DFT results

V2Au [C2/m, No. 12] by r2SCAN -> cell volume per atom 15 Å^3/atom
Cd2Hg2ZnS5 [R3m, No. 160], +0.75% biaxial strain in the (0001) plane by r2SCAN+D4 -> cell volume per atom 24 Å^3/atom
Cu3SbTe2S2 [Cmm2, No. 35] by HSE06 -> cell volume per atom 24 Å^3/atom
Ba2RhVO6 [Fm-3m, No. 225] by PET-MAD-S 1.6 (machine-learned potential) -> cell volume per atom 12 Å^3/atom
Cd2Ta2O7 [Fd-3m] by PBEsol -> cell volume per atom 13 Å^3/atom [experimental value: volume = 12.71 Å³/atom (diffraction)]
InSbTe4 [C2/m] by SevenNet-l3i5 (machine-learned potential) -> cell volume per atom 32 Å^3/atom
Zn5Pb [R32, No. 155] by HSE06 -> cell volume per atom 19 Å^3/atom
KNa4F5 [R-3m, No. 166] by r2SCAN -> cell volume per atom 13 Å^3/atom
Y4Sc2C3 [C2/m] by PET-MAD-S 1.6 (machine-learned potential) -> cell volume per atom 22 Å^3/atom
HfV2O4 [Imma] by HSE06 -> cell volume per atom 10 Å^3/atom
Hg2STe [P3m1, No. 156] by r2SCAN -> cell volume per atom 31 Å^3/atom
Nb3Ru [Immm, No. 71] by r2SCAN -> cell volume per atom 17 Å^3/atom